Calculated properties

With vdW-DF-cx, we obtain for B2 ZrRu (space group Pm-3m) a magnetic moment of 0.00 μ_B/atom.
As measured, ScRh (Pm-3m) has a formation enthalpy of -189 kJ/mol. With HSE06+D3, we obtain for B2 ScRh (space group Pm-3m) a formation enthalpy of -1.30 eV atom⁻¹.
Measurements on Cu3N (cubic anti-ReO3, Pm-3m) find a highest zone-centre phonon of 629.1 cm⁻¹ (film, FTIR reflectivity and transmissivity). Calculations on Cu3N (space group Pm-3m) with vdW-DF-cx (remark: without LO-TO splitting) yield an ω_max(Γ) of 665 cm⁻¹.
As measured, HgSe (F-43m) has a C44 of 22 GPa (at 300 K, by pulse-echo sound-velocity measurements). With r2SCAN+rVV10, we obtain for zinc-blende HgSe (space group No. 216) a C33 of 61.8 GPa, a C44 of 19.9 GPa and a C66 of 19.9 GPa.
Experimentally, MgF2 (P42/mnm) has a refractive index of 1.35 (infrared) and a size of the birefringence of 0.012 (single crystal, green light, optically positive). With r2SCAN, we obtain for rutile MgF2 (space group P42/mnm) (remark: of the electrons alone, at long wavelengths) a refractive index n of 1.40 and a double refraction of 0.0125.
Experiment gives CsCuS6 (P-1) a band gap of 2.2 eV. With r2SCANh, we obtain for CsCuS6 (space group P-1) a calculated energy gap of 1.88 eV.
Experimentally, Cu2 S4 Sn1 Zn1 (I-4) has a formation enthalpy of -468 kJ/mol (at 298 K, by reaction calorimetry from simple sulphides). Calculations on tetragonal Cu2 S4 Sn1 Zn1 (space group No. 82) with revPBE+D3 yield a formation enthalpy of -0.43 eV atom⁻¹.
Calculations on monoclinic Co2 Na7 O6 (space group No. 15) with HSEsol yield a formation enthalpy of -1.40 eV atom⁻¹.
As measured, Cu1 Nb3 O8 (P21/c) has a = 7.536 Å (powder X-ray diffraction, on the paper's own axes). Calculations on monoclinic Cu1 Nb3 O8 (space group No. 14) with PBE yield a unit-cell parameter a of 7.626 Å, a b of 5.074 Å, a unit-cell parameter c of 15.478 Å and a unit cell parameter beta of 107.04 °.
When K2Au2SnS4 (P-1) is measured, the band gap is 2.75 eV (triclinic). With an optimally tuned hybrid with spin-orbit coupling, we obtain for K2Au2SnS4 (space group P-1) (on the r2SCAN+rVV10 structure) a calculated energy gap of 3.25 eV.
With LAK, we obtain for orthorhombic B11 Ba4 F1 O20 (space group No. 36) a formation enthalpy of -2.87 eV atom⁻¹.
Calculations on orthorhombic HoCoO3 with r2SCAN+D4 yield a formation enthalpy of -2.71 eV atom⁻¹.